DFT results

crystal  symmetry  case  method  result  measured
barium squarate  I4/mcm  -  HSEsol  energy of formation -1.25 eV per atom  -
CrCaSi4O10  P4/ncc  -  Boltzmann equation in r2SCAN+U  share of the lattice thermal conductivity that is tunnelling between modes at 300 K by the Boltzmann equation in r2SCAN+U 41.69 %; mean width of the phonons, as a share of their frequency, in r2SCAN+U at 300 K 5.0 %  -
AlInO2  R-3m  -  r2SCAN+rVV10  energy of formation -2.44 eV per atom  -
UNa5O5  C2/m  -  r²SCAN  energy of formation -2.31 eV per atom  -
CdAu4  I4/m  -  r2SCAN, harmonic  root-mean-square displacement of Au along one axis at 298 K by r2SCAN 0.112 Å  -
CdIn4Sb4S  I-4  (312) surface  r2SCAN+rVV10  surface energy 0.51 J/m²  -
rhombohedral bismuth iron oxide  R3c  gap: own, wavelength: 193, thickness: 500  r2SCAN+U with independent particles and r2SCAN+U's gap, at long wavelengths  long-wave refractive index by independent particles 2.60; long-wave birefringence by independent particles 0.105  size of the birefringence 0.34 (at 550 nm, optically negative, 297 K, retardation measured on an oblique cut); BiFeO3 (R3c): refractive index 2.6 (film, at 635 nm, transmission)
ScBi3S6  R-3  (11-20) slab  r²SCAN  surface energy 0.28 J/m²  -